According to HSE06 hybrid DFT, CaAlGa3O7 (P1) has a lowest optical phonon at the zone centre (negative if imaginary) of 91.35 cm⁻¹.
At the DFT (PBEsol) level, Al3TaTi2 (P2/m, monoclinic) shows a lowest optical phonon at the zone centre (negative if imaginary) of 109.3 cm⁻¹, an electron-phonon coupling constant λ of 0.398 and an electrons' mean free path at 300 K of 5.918 nm.
According to PET-MAD-S 1.6 (machine-learned potential), Al2Se5 (I4/m, tetragonal) (under biaxial strain of +1% in the (001) plane, other dimensions fixed) has an energy relative to the unstrained cell of 0.720 meV/atom and a mean in-plane stress, positive in tension of 0.442 GPa.
Measurements on MgTe (P63mc) find a volume of 33.00 Å³/atom (diffraction). According to OFR2, NiAs-type MgTe has a volume of 25 Å³/atom.
According to r2SCAN meta-GGA, Tl2SiSe3 (P-1, triclinic) ((001) in-plane biaxial strain of -1.6%) has a lowest optical phonon at the zone centre (negative if imaginary) of 25.23 cm⁻¹.
At the PBEsol+D3(BJ) level, BeZn3Se4 (R3m) (remark: doubtful: it includes the strain energy of another functional's geometry) shows a formation energy of -0.6 eV/atom.
At the DFT-LDA level, SiRu2O6 (P-31m) shows a density of states within about 0.2 eV of the Fermi level of 0.747 states/eV per atom and a largest spin moment on one atom of 0.000 μB.
According to HSE06 hybrid DFT, RbRhF6 (R-3m) has a magnetic moment of 0.2 μB/atom.